Computed values

Q: What does PBEsol give for wurtzite silicon carbide (+4.5% equibiaxial strain in (10-10))?
A: The average volume per atom is 11.1 A^3/atom.
Measurements on unstrained SiC (P63mc) find a volume of 10.34 Å³/atom (diffraction).

Task: estimate the PET-OMAD-S+D3(BJ) (machine-learned potential) result for SnCdTe2 [P-4m2, #115].
Answer: average volume per atom 38.0 A^3/atom

Q: What does LAK give for hcp rhenium (external pressure of 8 GPa)?
A: The average volume per atom is 14.7 A^3/atom.
As measured, Re (P63/mmc) at ambient pressure has a volume of 14.71 Å³/atom (diffraction).

Task: estimate the Stillinger-Weber (force field) result for cubic cadmium sulfide [F-43m, #216] (+2.25% equibiaxial strain in (110)).
Answer: average volume per atom 25.7 A^3/atom
As measured, unstrained CdS (F-43m) has a volume of 24.81 Å³/atom (diffraction).